Computed values

crystal & symmetry & case & functional & remark & result & measured \\
\hline
Sr₄Ru₂CoNiSi₄ & Aem2 & - & MACE-MPA-0 (machine-learned potential) & - & bulk modulus B0 33 GPa & - \\
Ni2CoGaO6 & R3 & - & DFT (r2SCAN) & - & unit cell dimension a 4.866 Å; length of lattice vector c 13.23 Å; density 6.279 g/cm3; mean nearest-neighbor separation 1.902 Å; minimum distance from Ni to its nearest neighbors 1.887 Å; longest Ni bond length in the first coordination shell 2.065 Å & - \\
CeZnIn & P6₃/mmc & +2.25% biaxial strain in (11-20), no Poisson relaxation & DFT (r2SCAN) & doubtful: it relaxed to a cell whose proportions differ from the given one's by over 8% & electronic density of states near the Fermi level (within about 0.2 eV) 2.512 states/eV per atom; spin polarization near the Fermi level 81.80 %; highest spin moment of any atom 0.854 μB; energy relative to the unstrained structure 9.156 meV atom⁻¹; average in-plane normal stress (+ tensile, − compressive) 2.864 GPa & - \\
TiSnPtS₆ & P3m1 & biaxially strained by -1.6% in the (0001) plane & ωB97X & - & calculated minimum direct energy gap 5.700 eV & - \\
Ru₂CuNiAl₄ & P4mm & - & PET-OMat-S (machine-learned potential) & - & E_f -0.6 eV atom⁻¹ & - \\
SrAgTeBr & P4/nmm & - & DFT (PBEsol) & - & volume 27 A^3/atom & - \\
PdRuF₆ & P3 & - & DFT (PBEsol) & - & electronic density of states near the Fermi level (within about 0.4 eV) 0.620 states/eV per atom; spin polarization near the Fermi level -33.15 %; highest spin moment of any atom 1.229 μB; energy relative to the ordered R-3 structure 22.66 meV atom⁻¹ & - \\
Cr₂AuSe₄ & Fd-3m & - & r2SCAN+rVV10 & - & volume 21 A^3/atom & - \\
CsMnVF₆ & P-31m & - & SevenNet-0 (machine-learned potential) & - & volume 20 A^3/atom & - \\
InB3N2P2 & Pm & - & GFN1-xTB (tight binding) & doubtful: it relaxed to a cell whose proportions differ from the given one's by over 8% & electronic density of states near the Fermi level (within about 0.2 eV) 0.257 states/eV per atom & - \\
TiRuCu & Cmcm & - & RPA@r2SCAN & doubtful: it includes the strain energy of another functional's geometry & E_f -0.3 eV atom⁻¹ & - \\
Ca3Sn2GeF18 & R32 & on the lattice of Sr3Sn2GeF18 & GW (G0W0 from r2SCAN) & - & calculated minimum direct energy gap 9.788 eV; median of the energy distribution of optical transitions 18.43 eV & - \\
Ag3AuCd2O8 & P-1 & - & DFT (r2SCAN) & - & calculated bandgap 1.0 eV & - \\
Ag₂Sb₂SeS₅ & Cm & - & DFT (r2SCAN) & - & minimum distance from Ag to its nearest neighbors 2.562 Å; longest Ag bond length in the first coordination shell 2.745 Å & - \\
L12 PdCu₃ & Pm-3m & +1% [001] uniaxial strain & vdW-DF & - & calculated bandgap 0.0 eV & unstrained PdCu3 (Fm-3m): band gap = 0 eV (a metal, no gap) \\
nickel germanide (NiGe) & I4/mmm & - & hybrid DFT (HSE06) & - & calculated bandgap 0.0 eV & - \\
Na3PuO4 & Fmmm & +3.6% biaxial strain in the (001) plane, other dimensions held & DFT (PBEsol) & without LO-TO splitting & ω_max(Γ) 589 cm⁻¹ & - \\
Hg₂Cd₃Te₅ & R3m & - & Stillinger-Weber (force field) & - & volume 34 A^3/atom & - \\
CdHg4Se5 & I-4 & - & vdW-DF2 & - & second-order elastic constant C44 15.83 GPa; νH 0.363; longitudinal sound velocity vl (polycrystalline) 2.719 km s⁻¹; polycrystalline shear wave velocity 1.260 km s⁻¹; ΘD (elastic) 130.8 K & - \\
Ta₂Se₅ & Pmmn & - & PET-MAD-S 1.6+D3(BJ) (machine-learned potential) & - & volume 32 A^3/atom & - \\
Ti₂PtAl₃ & P6₃/mmc & biaxially strained by +2% in the (0001) plane & MACE-MPA-0 (machine-learned potential) & - & volume 16 A^3/atom & - \\
BaAl₂TiO₆ & P4/mmm & fixed BaAl₂HfO₆ cell & DFT (r2SCAN) & - & mean nearest-neighbor separation 1.987 Å; mean bond length between the Ti site and its 12 nearest neighbours 2.502 Å & - \\
MoCoSi & F-43m & - & DFT (PBEsol) & - & lowest optical-branch frequency at the BZ center (negative for an imaginary mode) 275.8 cm⁻¹ & - \\
NiAs-type IrSn & P6₃/mmc & - & revTPSS & - & volume 19 A^3/atom & volume = 19.05 Å³/atom (diffraction) \\